Simulation summary

Within PET-OMat-S+D3(BJ) (machine-learned potential), orthorhombic Mg$_{2}$Hg$_{3}$Te$_{5}$ [Imm2] is found to have a volume of 34 Å³ per atom.
Within DFT (PBEsol), Hf2TiO6 [P-3m1] is found to have a crystal density of 9.057 g/cm3, an average nearest-neighbor distance ⟨d$_{NN}$⟩ of 2.109 Å, a unit-cell edge length a of 3.530 Å, a c lattice constant of 8.508 Å and an average Ti-site bond length (8 nearest neighbors) of 2.103 Å.
Within PET-OMat-S (machine-learned potential), orthorhombic MgZn$_{2}$Se$_{3}$ [Imm2] (+1.5% uniaxial strain along [001]) is found to have a volume of 25 Å³ per atom.
monoclinic Mg$_{2}$SnSiN$_{4}$ [Pc] was studied in MACE-MPA-0 (machine-learned potential), where its E$_{f}$ equals -0.8 eV atom⁻¹.
Within HSE06@PBE, rock-salt LiCl [Fm$\bar{3}$m] is found to have a theoretical E$_{gap}$ of 7.5 eV. Experimentally, it has a band gap of 9.5 eV (rock-salt, approximate).
tetragonal InGaP$_{2}$ [P$\bar{4}$m2] (on the lattice of InGaAs2) was studied in B3LYP, where its theoretical minimum direct band gap equals 1.002 eV. Measurements on unstrained Ga0.5In0.5P (alloy, F-43m) find a band gap of 1.9 eV (298 K, direct, random alloy (disordered Ga/In)).
Within MACE-MPA-0+D3(BJ) (machine-learned potential), rhombohedral HgZnTe$_{2}$ [R3m] is found to have a bulk modulus of 46 GPa.
Within DFT (PBE), monoclinic HfO2 [P21/c] (-4.5% biaxial strain in the (010) plane) is found to have a unit-cell edge length a of 4.929 Å, a lattice constant b of 5.385 Å, a c lattice constant of 5.112 Å, a crystal density of 10.45 g/cm3, an average nearest-neighbor distance ⟨d$_{NN}$⟩ of 2.059 Å and a shortest O–neighbor distance in the first coordination shell of 2.027 Å. Measurements on HfO2 (P21/c) find a = 5.116, b = 5.172, c = 5.295 Å (on the paper's own axes). Measurements on unstrained HfO2 (monoclinic, baddeleyite type, P21/c) find a density of 10.108 g/cm³ (298 K, X-ray density).
monoclinic PtPdNi$_{2}$Ge$_{4}$ [Pm] (+1% biaxial strain in the (001) plane) was studied in DFT (PBEsol) (remark: doubtful: the average over energy may be far from the value at the Fermi level itself, and can even change the other way), where its DOS within ~0.2 eV of E$_{F}$ equals 0.285 states/eV per atom.
Within DFT (PBEsol), trigonal Hf$_{4}$Mo$_{2}$BN [P$\bar{3}$m1] is found to have a DOS within ~0.2 eV of E$_{F}$ of 0.933 states/eV per atom.
Within DFT (LDA), hexagonal BN [P$\bar{6}$m2] (-3% biaxial strain in the (0001) plane) is found to have a volume of 8 Å³ per atom. As measured, unstrained BN (F-43m) has a volume of 5.91 Å³/atom (diffraction).
Within EAM (force field), tetragonal FeNi$_{6}$Al [P4/mmm] is found to have a G$_{Hill}$ of 61.53 GPa, an isotropic Young's modulus in the Voigt–Reuss–Hill (VRH) scheme of 161.2 GPa, a single-crystal elastic constant C11 of 247.8 GPa, a single-crystal elastic constant C12 of 56.20 GPa, a single-crystal elastic constant C13 of 118.8 GPa and a single-crystal elastic constant C33 of 185.7 GPa.
tetragonal SnSiGe$_{2}$ [P$\bar{4}$m2] was studied in DFT (PBEsol) (remark: without LO-TO splitting), where its highest Γ-point phonon frequency equals 353 1/cm.
Within DFT (PBEsol), orthorhombic YVO$_{3}$ [Pnma] (started as Pnma) is found to have a magnetic moment per atom of 0.4 Bohr magnetons per atom.
Within optB88-vdW, tetragonal MnGa [P4/mmm] (on the lattice of TiGa) is found to have a magnetic moment per atom of 1.5 Bohr magnetons per atom.
rhombohedral InGa$_{3}$O$_{6}$ [R3] (+2.4% uniaxial strain along [0001]) was studied in PET-OMAD-S (machine-learned potential), where its strain energy equals 4.277 meV/atom and its uniaxial stress σ (positive in tension) equals 5.237 GPa.
RhCo [R-3m] was studied in PW91, where its volume equals 13 Å³ per atom.
Within DFT (PBE), tetragonal Co$_{3}$Cu$_{3}$Cd$_{2}$N$_{2}$ [P$\bar{4}$m2] (+2.4% biaxial strain in the (001) plane, other dimensions held) is found to have a theoretical E$_{gap}$ of 0.0 eV.
A 2D sheet of MgZnPI (+3% uniaxial strain in its plane, at right angles to a shortest lattice vector, other dimensions held) was studied in HSE06@PBE (remark: doubtful), where its conduction band minimum below the vacuum level equals 1.9 eV.
tetragonal Sc$_{3}$In$_{2}$N$_{5}$ [I4/mmm] was studied in DFT (LDA), where its average electron effective mass equals 0.28 m0.
A sheet of BiGaS3 was studied in TPSS (remark: doubtful: it includes the strain energy of another functional's geometry), where its E$_{f}$ equals -0.4 eV atom⁻¹.
tetragonal SrFe$_{3}$Ge [P4/nmm] was studied in DFT (PBE), where its unit-cell edge length a equals 5.723 Å and its c lattice constant equals 5.373 Å.
orthorhombic Al$_{3}$PAsSb [Imm2] was studied in revPBE, where its volume equals 25 Å³ per atom.
Hf2SnGeO8 [Immm] (+2.4% uniaxial strain along [100], other dimensions held) was studied in HSE06@PBE, where its theoretical minimum direct band gap equals 3.575 eV.
trigonal In$_{2}$AsSb [P3m1] was studied in DFT (PBE), where its unit-cell edge length a equals 4.511 Å, its c lattice constant equals 7.423 Å, its crystal density equals 5.412 g/cm3, its average nearest-neighbor distance ⟨d$_{NN}$⟩ equals 2.725 Å, its shortest As–neighbor distance in the first coordination shell equals 2.680 Å and its longest As–X distance (X = first-shell neighbor) equals 2.731 Å.
ZrSiO4 [F-43m] (at 1.5 GPa) was studied in DFT (PBEsol) (remark: doubtful), where its volume equals 23 Å³ per atom. When ZrSiO4 (I41/amd) at ambient pressure is measured, the volume is 10.91 Å³/atom (diffraction).
L12 AuNi$_{3}$ was studied in WC, where its DOS within ~0.2 eV of E$_{F}$ equals 1.671 states/eV per atom, its Fermi-surface average of v$_{F}$ equals 2.212 10⁵ m/s, its spin polarization P close to the Fermi level equals -77.22 % and its largest local magnetic moment (spin contribution) equals 0.557 μ_B.
yttrium bismuth gallium nitride (YBiGaN3) [P3m1] was studied in DFT (LDA), where its average electron effective mass equals 0.16 m0.
orthorhombic Na$_{3}$LiGe$_{4}$ [Pnma] was studied in hybrid DFT (HSE06), where its theoretical minimum direct band gap equals 1.529 eV.
La2Co2AlAs [P4mm] was studied in PW91, where its magnetic moment per atom equals 0.2 Bohr magnetons per atom.
tetragonal RuMnAl$_{2}$ [P4/mmm] was studied in DFT (PBEsol), where its volume equals 13 Å³ per atom.
pyrite-type GeO$_{2}$ was studied in PET-OMat-S (machine-learned potential), where its longitudinal sound velocity v$_{l}$ (polycrystalline) equals 8.065 km/s, its polycrystalline shear wave velocity equals 4.664 km/s and its Θ$_{D}$ (elastic) equals 740.2 K. As measured, GeO2 (amorphous) has a longitudinal speed of sound of 3.61 km/s (290 K) and a Debye temperature of 309 K (low-temperature limit). As measured, GeO2 (rutile, P42/mnm) has a transverse speed of sound of 4.902 km/s (293 K, Hill average of single-crystal elastic constants, ultrasonic pulse).